| Formula | Symmetry | System | Functional | Remark | Result | experimental value |
|---|---|---|---|---|---|---|
| (001)-oriented silicon surface with 2 N and 2 H as extra atoms (structure no. 008688) | - | - | Our DFT code (PBEsol) | - | energy relative to the starting structure -2.57 eV | - |
| U<sub>2</sub>O<sub>2</sub>TeS | #99 | - | r2SCAN, with faces that PET-OMat relaxed and DFT didn't | - | formation energy ΔE<sub>f</sub> of a 5 nm nanocrystal, based on slabs optimized with a machine-learning force field alone -2.528 eV per atom | - |
| 1.9 micron thick silicon with a doping level of 2E14/cm³ and containing Te-Sn centers | - | - | VASP (PBE, full mesh) | - | VBM-referenced energy of the first level 0.551 eV; depth of the last level below the conduction band edge 0.334 eV; base-10 logarithm of the dark current density -17.4 A/cm² | - |
| 4H polytype of SiC containing 10^20.4 Al dopant atoms/cm³ after growth at 2200 °C in a 10^−1 bar hydrogen ambient with anion share 1 | - | - | HSE06 defect energies in mass action | hydrogen from H2 or its compound with the anion, whichever gives it the lower chemical potential | log₁₀ of the hole density in cm⁻³ 19.55; log₁₀(compensating charge density/cm⁻³) 17.87; supersaturation in energy terms 0.0991 eV | - |
| TiSnO<sub>4</sub> | #65 | - | r2SCAN+rVV10 | - | magnetic moment 0.0 Bohr magnetons per atom | - |
| GaN: GaN with 1 C, 1 Mg and 1 H added, and 1 Ga and 2 N removed, structure 9ba605 | - | - | DFT (r2SCAN) | - | energy relative to the starting structure -1.86 eV | - |
| Ni4SiP | Pmc21 | (010) surface | RPBE | - | E<sub>ads</sub>(H) from RPBE -0.39 eV | - |
| K2NaLu3O6 | C2/m | - | DFT (r2SCAN) | - | hydrogenic donor binding energy 33.70 meV; orbit radius of a donor electron in the hydrogenic model 13.3 Å; total (electronic + ionic) dielectric constant ε<sub>0</sub> for screening of a point charge 15.9 | - |
| Ti2Cd2N | P-3m1 | - | DFT (r2SCAN) | - | average volume per atom 15 Å3/atom | - |
| Mn3Fe6Ga3Ge2 | Pmm2 | - | DFT (r2SCAN) | - | magnetic moment 1.7 Bohr magnetons per atom | - |
| LiNbO2 | P63/mmc | - | DFT (r2SCAN) | - | K<sub>0</sub> 167 GPa | - |
| CCH\|Si1Ge2Si1\|H at +3% strain with 4×10¹² electrons per cm² | - | - | Our DFT code (LDA, charged gate) | - | bandgap Stark shift -9 meV; V<sub>G</sub> 1.77 V; capacitive equivalent oxide thickness (CET) 2.56 nm | - |
| Ca<sub>3</sub>Ni<sub>8</sub>Pd | #166 | - | DFT (r2SCAN) | - | mass density 6.57 g/cm³; cohesive energy 4.15 eV per atom; DOS at the Fermi level 0.611 per eV per atom | - |
| LiIrSn<sub>4</sub> | #140 | (001) slab | DFT (PBE) | - | surface energy 0.5 J/m² | - |
| BaBi2O6 | P-31m | - | hybrid DFT (HSE06) | - | calculated smallest direct gap 2.89 eV | optical gap = 2.6 eV (diffuse reflectance) |
| La<sub>2</sub>LuScO<sub>6</sub> | #12 | - | DFT (r2SCAN) | - | average volume per atom 14 Å3/atom | - |
| Tl<sub>2</sub>WSe<sub>4</sub> | #21 | - | vdW-DF-cx | - | magnetic moment 0.0 Bohr magnetons per atom | - |
| Dy<sub>6</sub>Ni<sub>16</sub>Ga<sub>7</sub> | #225 | - | DFT (r2SCAN) | 4f levels left out | calculated band-gap energy 0.0 eV | - |
| PrBiO<sub>3</sub> | #156 | - | DFT (r2SCAN) | - | ΔH<sub>f</sub> -2.4 eV per atom | - |
| BaHg | Pm-3m | (110) surface | DFT (PBE) | - | work function Φ 2.5 eV | - |
| Rh<sub>3</sub>Te<sub>4</sub> | #12 | (20-1) slab | RPBE | - | RPBE E<sub>ad</sub>(CH<sub>3</sub>) 1.29 eV; E<sub>ads</sub>(C) from RPBE 3.82 eV; ΔE(*C) − ΔE(*CH<sub>3</sub>) (GGA-RPBE) 2.53 eV | - |
| AcCuSi | #194 | - | DFT (r2SCAN) | - | ΔH<sub>f</sub> -0.6 eV per atom | - |
| LaCrGe<sub>3</sub> | #194 | - | DFT (PBE) | - | calculated band-gap energy 0.0 eV | band gap = 0 eV (hexagonal, metallic, no gap) |
| Zr<sub>3</sub>AlC<sub>2</sub> MAX phase | - | - | DFT (PBE) | - | average volume per atom 16 Å3/atom | - |
| AgCdCr<sub>2</sub>O<sub>8</sub> | #12 | - | r2SCAN+U | - | ΔH<sub>f</sub> -1.4 eV per atom | - |
| Cs2Ru3Rh3P5 | I-4m2 | - | r2SCAN+rVV10 | - | ΔH<sub>f</sub> -0.8 eV per atom | - |
| gallium antimonate | #109 | - | hybrid DFT (HSE06) | - | calculated smallest direct gap 2.84 eV | - |
| HfN on 1.8 nm HfO2 and 0.7 nm SiO2, cap plane with 1 Al and 1 Sc, oxygen plane with 3 vacant, contact plane with 4 vacant | - | - | drift-diffusion with the PBEsol/HSE06 barrier | - | V<sub>th</sub> 0.479 V | - |
| Lu2Ir2B8H | Pm | no spin | DFT (r2SCAN) | - | average volume per atom 9 Å3/atom | - |
| LaPdBi<sub>2</sub> | #129 | - | DFT (r2SCAN) | - | ΔH<sub>f</sub> -0.8 eV per atom | - |
| TlBiO<sub>2</sub>Cl<sub>2</sub> | #51 | NM calculation | optB86b-vdW | - | mass density 8.04 g/cm³ | - |
| CsCl-type ScRu | - | - | DFT (PBE) | - | average volume per atom 17 Å3/atom | volume = 16.43 Å³/atom (diffraction) |